First-principles data

rigid-ion Morse (force field) predicts that rutile SnO2 ((100) plane strained biaxially by +1%) (remark: without LO-TO splitting) has a top zone-centre optical mode of 848 1/cm. In experiments on unstrained SnO2 (rutile, P42/mnm), the highest zone-centre phonon is 779.2 cm⁻¹ (powder, Raman).
DFT-PBEsol gives beta-PtAl (remark: without LO-TO splitting) a top zone-centre optical mode of 226 1/cm.
DFT (r2SCAN) predicts that full-Heusler TaFe2Al in Fm-3m (at 16 GPa) (remark: without LO-TO splitting) has a top zone-centre optical mode of 383 1/cm.
PET-OMAD-S (machine-learned potential) gives SrF2 in Pnma (remark: without LO-TO splitting) a top zone-centre optical mode of 363 1/cm. Measurements on SrF2 (fluorite, Fm-3m) find a highest zone-centre phonon of 383 cm⁻¹ (300 K).